## CaAu2In2, (100) film, about 9 Å thick (on the ordered crystal's own axes)
HSE12 results
density of states within about 0.2 eV of the Fermi energy: 0.473 states/eV per atom

## GaIn5Se5Te [Cm]
HISS results
theoretical E_gap: 1.47 eV

## Rh3Zn2Zr [P-3m1], Hf at the Zr position (HfZr), 1 in 6
r2SCAN meta-GGA results
ΔE_sub: -0.22 eV

## Sb5Sc8Sn [I-4], neutral Sn-on-Sb antisite defect (SnSb) (site 2 of 2), 28-atom cell, from the pure elements
r2SCAN meta-GGA results
defect formation enthalpy ΔHf: 0.66 eV

## RbScF2Cl2 [P4/mmm]
DFT (PBEsol) results
C44: 13.85 GPa
ν (Hill average): 0.277
polycrystalline longitudinal elastic wave velocity vl: 5.113 km/s
S-wave velocity of the polycrystalline material: 2.842 km/s
ΘD (elastic): 332.2 K

## HgMg2S3 [Fdd2], Sb at the Hg position (SbHg), 1 in 4
DFT-LDA results
theoretical HOMO-LUMO energy gap ΔEHL: 0.185 eV

## Ca3Ga4Ni2 [C2/m], (010) slab, 4.3 Å film
DFT (PBEsol) results
density of states within about 0.2 eV of the Fermi energy: 0.565 states/eV per atom

## Au2Zn3 [P-3m1], Ni at the Au position (NiAu), 1 in 18
r2SCAN meta-GGA results
lattice constant a: 4.306 Å
c: 5.277 Å
mean distance between the dopant and its 11 nearest neighbours: 2.613 Å
volumetric strain based on volume per atom: -1.165 %

## Br2Cl2CuRb2 [Cmce], (001) slab, 10.7 Å film
DFT (PBEsol) results
valence band maximum below the vacuum level: 5.84 eV

## Au9CuIn2 [P4/mmm]
SOGGA11 results
density of states within about 0.4 eV of the Fermi energy: 0.317 states/eV per atom

## Al4Rh5Zr, (101)-cut slab, about 9 Å thick (on the ordered crystal's own axes), with In for the outermost Al
HSEsol results
E_vac − EF: 3.78 eV

## In2Te [P-3m1], I at the Te position (ITe), 1 in 9
r2SCAN+SOC results
remark: doubtful
density of states within about 0.4 eV of the Fermi energy: 0.274 states/eV per atom

## copper selenophosphate [Pmn2_1], I at the Se position (ISe) (site 3 of 3), 1 in 16
HSE06 hybrid DFT results
remark: doubtful
theoretical largest spacing between adjacent energy levels near the Fermi level: 0.671 eV
experiment: undoped Cu3PSe4 (Pmn21): band gap 1.4 eV (powder, 295 K, diffuse reflectance)

## CoCuNi [P4/nmm], (100) slab, 6.2 Å film
DFT (PBEsol) results
average nearest-neighbor distance: 2.388 Å
separation of the film's two opposite outermost atomic planes: 4.904 Å
separation of the closest pair of atoms: 2.334 Å

## YScN2 [R3m], O substituting for N (site 8 of 8), 1 in 24
r2SCAN meta-GGA results
ΔE_sub: -3.28 eV

## Cd4SSe3TeZn [C2]
DFT (PBEsol) results
electron effective mass m*: 0.06 m0

## K3NbSe2Te2 [Fmm2]
mBEEF results
theoretical largest spacing between adjacent energy levels near the Fermi level: 1.622 eV
theoretical HOMO-LUMO energy gap ΔEHL: 1.622 eV

## chalcopyrite copper aluminium diselenide, Ti at the Cu position (TiCu), 1 in 10
DFT (PBEsol) results
remark: doubtful
ΔE_sub: 1.12 eV

## Co4MoNbTi6 [I4/mmm]
DFT (PBEsol) results
volume per atom: 13.8 Å3/atom

## AuIn2 [Fm-3m], Ti at the In position (TiIn), 1 in 16
r2SCAN meta-GGA results
density of states within about 0.4 eV of the Fermi energy: 0.388 states/eV per atom

## Al2NP [Cm], (010) surface, 6.9 Å film
HISS results
theoretical E_gap: 2.89 eV

## Mo2Nb2Zr [Cmcm]
PET-MAD-S 1.6 (machine-learned potential) results
lowest zone-center optical phonon frequency (negative if imaginary): 64.08 cm-1

## GeO8TiZr2 [P2], Pd at the Ge position (PdGe), 1 in 4
r2SCAN meta-GGA results
ΔE_sub: 4.74 eV

## CaLaPt4Sn2 [P-6m2], neutral native Ca interstitial (Ca_i), 32-atom cell, from the pure elements
rMS-RPBEl results
remark: doubtful: it includes the strain energy of another functional's geometry
defect formation enthalpy ΔHf: 0.81 eV